Q: What does HSE06 give for Lu2AgNbO6 [#58]?
A: The formation energy from the elements is -2.83 eV/atom.

Q: What does r²SCAN+rVV10 give for KHPO3F [P21/c]?
A: The magnetic moment is 0.00 μ_B/atom.

Task: estimate the r²SCAN result for Y2ZrO5 [#15].
Answer: calculated density 5.30 g/cm^3, formation energy with respect to competing phases 85 meV per atom and E_coh 7.28 eV/atom

Task: estimate the r²SCAN, harmonic result for PbGeF6 [#148].
Answer: lowest zone-center optical phonon frequency from r2SCAN (imaginary modes shown as negative) -4 cm⁻¹, highest zone-centre mode frequency from r²SCAN, neglecting LO–TO splitting 627 cm⁻¹, r2SCAN frequency of the softest cell-doubling mode (imaginary shown as negative) -16 cm⁻¹, largest-magnitude imaginary frequency in the r2SCAN phonon spectrum (shown as negative, 0 if none) -16 cm⁻¹ and highest lattice vibrational frequency from the r2SCAN meta-GGA 656 cm⁻¹

Task: estimate the r²SCAN result for KCuNi2S4 [#119].
Answer: formation energy from the elements -0.53 eV/atom

Q: What does r²SCAN give for TlPdF3 [#221]?
A: The calculated density is 7.49 g/cm^3 and the E_coh is 3.37 eV/atom.
Experiment gives it a density of 7.67 g/cm³ (perovskite, X-ray).

Task: estimate the r²SCAN result for Sc3IrC4 [Immm].
Answer: calculated density 6.69 g/cm^3, E_coh 6.83 eV/atom and total density of states (TDOS) at E_F 0.28 per eV per atom

Q: What does PBE give for lead(IV) fluoride [#88]?
A: The atomic volume is 18.9 Å3/atom.
In the lab, PbF4 (I4/mmm) shows a volume of 14.48 Å³/atom (diffraction).

Q: What does r²SCAN+U+rVV10 fit to orders give for TlNiCl3 [P63/mmc]?
A: The Weiss temperature θ from a fit to spin-configuration energies is -43 K.

Q: What does r²SCAN give for potassium hexafluorotechnetate(IV) [#164]?
A: The maximum atomic magnetic moment μ_max is 1.72 μB, the volume magnetization μ_0M is 0.00 T and the lowest energy among non-FM spin configurations, referenced to FM is -1 meV per magnetic atom.

Q: What does HSE06 give for Ba2ZnN2 [#139]?
A: The theoretical energy band gap is 1.28 eV.

Q: What does AFQMC on cohesion (with the RPA's size correction) give for CdAlBO4 [#82]?
A: The E_coh (AFQMC) is 5.64 eV/atom and the relative correlation contribution to the cohesive energy is 30 %.

Q: What does r²SCAN+rVV10 give for BiIrSe [#31]?
A: The calculated density is 12.13 g/cm^3, the formation energy with respect to competing phases is 40 meV per atom and the E_coh is 4.57 eV/atom.
Experiment gives BiIrSe (pyrite type, P213) a density of 12.82 g/cm³ (298 K, ordered, X-ray density).

Task: estimate the r²SCAN result for YNi4PdP3 [#63].
Answer: formation energy from the elements -0.74 eV/atom

Task: estimate the r²SCAN+rVV10 result for Hg3Ga4Se9 [#5].
Answer: magnetic moment 0.00 μ_B/atom

Task: estimate the r²SCANh result for LiZnAl3P4 [#42].
Answer: theoretical smallest valence-to-conduction band separation at the same k-point 2.23 eV and calculated density 2.72 g/cm^3

Task: estimate the HSE06, on the structure from r²SCAN, of the electrons alone, at long wavelengths result for Ca2PN3 [#64].
Answer: index of refraction calculated with HSE06 2.125 and birefringence Δn calculated with HSE06 0.045

Q: What does PBE give for cadmium orthosilicate [#122]?
A: The magnetic moment is 0.00 μ_B/atom.

Task: estimate the PBE result for CoWN2 [#194].
Answer: atomic volume 9.7 Å3/atom

Task: estimate the HSE06 result for yttrium sesquitelluride [#12].
Answer: theoretical energy band gap 0.27 eV

Task: estimate the HSE06 result for TlTaF6 [R-3].
Answer: theoretical smallest valence-to-conduction band separation at the same k-point 6.31 eV

Q: What does r²SCAN+rVV10 give for calcium dichloride [#164]?
A: The formation energy from the elements is -2.77 eV/atom.
In the lab, CaCl2 (hydrophilite, Pnnm) shows a formation enthalpy of -795.8 kJ/mol (298.15 K).

Task: estimate the PBE result for Ta3Nb2WSi2 [#5].
Answer: formation energy from the elements -0.39 eV/atom

Q: What does r²SCAN+U give for MoO(OH) [#36]?
A: The theoretical energy band gap is 3.29 eV.